Simulation summary

1. CdZn4Se4Te (space group Cm), neutral Li interstitial, 30-atom cell, from the pure elements: SevenNet-l3i5 (machine-learned potential) formation energy -0.98 eV
2. Hf4ZrTiN6 (space group P3), neutral N vacancy, 36-atom cell, from the pure elements: r2SCAN formation energy 3.54 eV
3. intermetallic MgSc2In (space group Pmmm, no. 47): PBEsol formation energy -0.29 eV per atom
4. hafnium vanadium nitride (Hf2VN3) (space group P-3m1, no. 164): PBEsol (remark: doubtful) lowest optical phonon at the zone centre (negative if imaginary) 110.4 cm⁻¹
5. lithium thallium manganese bromide (Li2TlMnBr6) (space group P-1, no. 2): r2SCAN largest spin moment on one atom 3.939 μB
6. Sc2AsSb (space group P4/mmm, no. 123), substitutional selenium impurity at the arsenic site, 1 in every 8 substituted: PET-OMat-S (machine-learned potential) substitution energy -0.96 eV
7. tin monosulfide (space group P21/m, no. 11): r2SCAN+rVV10 median energy of the optical transitions 2.882 eV
8. intermetallic SrPdZnGa (space group R3m, no. 160), substitutional hafnium impurity at the strontium site, 1 in every 8 substituted: rMS-RPBEl density of states within about 0.4 eV of the Fermi level 0.467 states/eV per atom
9. (10-10)-oriented Cd3S2Se surface (space group P63mc, no. 186), 3.6 Å thick: HLE16 electron affinity 4.16 eV
10. strontium aluminum niobate (space group Fm-3m, no. 225), substitutional zinc impurity at the aluminum site, 1 in every 4 substituted: r2SCAN largest spin moment on one atom 0.177 μB
11. ScNbO4 (space group C2/m): r2SCAN+rVV10 calculated widest gap near the Fermi level 3.822 eV, calculated gap between filled and empty levels 3.822 eV; vs measured: ScNbO4 (monoclinic wolframite-type, P2/c): band gap = 4.8 eV (powder, UV-vis diffuse reflectance)
12. (100)-oriented magnesium telluride surface (space group P42/mnm, no. 136), 7.8 Å thick: r2SCAN electron affinity 2.90 eV